First-principles data

| compound | symmetry | case | theory | cell volume per atom [Å^3/atom] | observed |
|---|---|---|---|---|---|
| PuS2Br2 | #12 | - | r2SCAN+rVV10 | 29 | - |
| NaCl-type scandium arsenide | - | - | r2SCAN meta-GGA | 21 | volume = 20.39 Å³/atom (diffraction) |
| Y4C2Te | #166 | - | r2SCAN+rVV10 | 23 | - |
| CdZnTe2 | P-4m2 | - | r2SCAN+rVV10 | 31 | - |
| Cu2CdSnTe2.5S1.5 | #121 | randomly substituted solid solution | r2SCAN+rVV10 | 26 | - |
| BeZnTe2 | #122 | - | r2SCAN+rVV10 | 25 | - |
| tritin tetroxide (Sn3O4) | #14 | - | r2SCAN+rVV10 | 16 | - |
| Ti2InN0.25C0.75 | P63/mmc | random alloy | r2SCAN meta-GGA | 15 | - |
| infinite-layer CuCaO2 | - | - | r2SCAN meta-GGA | 12 | - |
| Ni0.75Co0.25O | #225 | randomly substituted solid solution | r2SCAN+U | 9 | - |
| Mg0.75Ag0.25Te | #186 | randomly substituted solid solution | r2SCAN+rVV10 | 33 | - |
| PdGe0.25Si0.75 | Pnma | random alloy | r2SCAN meta-GGA | 15 | - |
| Mg0.375Zn0.625SiN2 | #33 | randomly substituted solid solution | r2SCAN meta-GGA | 10 | - |
| lanthanum stannate (La2Sn2O7) | #227 | - | r2SCAN meta-GGA | 14 | - |
| Gd0.875Ca0.125TiO3 | #62 | randomly substituted solid solution | r2SCAN+U | 12 | - |
| Mo2Ba5O10 | #9 | - | r2SCAN+U | 17 | - |